Simulation summary

We ran r2SCAN meta-GGA on Mn5K2As4 (P-4m2, no. 115) and found that its largest atom-resolved magnetic moment is 4.28 μ_B, its saturation magnetization is 0.23 T and its energy change from FM to the most stable non-FM ordering is -388 meV per magnetic atom. When FeCoCs3O5 (P21/m, no. 11) is calculated with r²SCAN+U, the largest atom-resolved magnetic moment is 3.55 μ_B, the saturation magnetization is 0.00 T and the energy change from FM to the most stable non-FM ordering is -282 meV per magnetic atom. When Ti2Cu5I13 (P1, no. 1) is calculated with r²SCAN+rVV10, the volume per atom is 30.8 Å3/atom. We ran DFT (PBE) on Li2CrO4 (Fddd) and found that its volume per atom is 14.4 Å3/atom. When Li2CrO4 (R-3) is measured, the volume is 12.68 Å³/atom (diffraction). We ran HSE06 hybrid DFT on ScLu2RbO5 (C2/m, no. 12) and found that its theoretical direct band gap is 4.92 eV. We ran r²SCAN+rVV10 on In3AgAs2Te2 (P-4m2, no. 115) and found that its mass density is 5.80 g cm⁻³, its signed distance to the hull of all other phases (positive above) is 10 meV/atom and its cohesive energy (E_coh) is 3.11 eV atom⁻¹. When Tl3Sb2Te4I (R-3m, no. 166) is calculated with r²SCAN+rVV10, the volume per atom is 34.7 Å3/atom. When NiSiP4 (P2/m) is calculated with r2SCAN meta-GGA, the net magnetic moment μ is 0.00 Bohr magnetons per atom. We ran r2SCAN meta-GGA on NaRa3Os2O9 (P-3m1) and found that its formation energy from the elements is -2.11 eV atom⁻¹. When MgCs2H4 (Pnma, no. 62) is calculated with r2SCAN meta-GGA, the mass density is 3.00 g cm⁻³, the signed distance to the hull of all other phases (positive above) is 6 meV/atom and the cohesive energy (E_coh) is 2.10 eV atom⁻¹. When LiNi3B (Pm-3m) is calculated with r2SCAN meta-GGA, the net magnetic moment μ is 0.00 Bohr magnetons per atom. When NbTiHf2Ge2 (P42/mmc, no. 131) is calculated with r2SCAN meta-GGA, the net magnetic moment μ is 0.00 Bohr magnetons per atom. We ran DFT (PBE) on ScTb3S6 (R3, no. 146) (compare: structure) (remark: 4f levels left out) and found that its equilibrium volume V_0 (GGA-PBE) is 24.69 Å3/atom and its energy of formation calculated with the PBE functional is -2.019 eV atom⁻¹. We ran r2SCAN meta-GGA on IrRbCs2O6 (Fm-3m, no. 225) and found that its net magnetic moment μ is 0.00 Bohr magnetons per atom. When half-Heusler MgLiP is calculated with HSE06 hybrid DFT, the theoretical VBM–CBM gap is 2.16 eV. As measured, MgLiP (F-43m) has an optical gap of 2.43 eV (taken as a direct gap, at an unstated temperature). When BeLi4P2 (P-4m2, no. 115) is calculated with LAK, the volume per atom is 12.7 Å3/atom.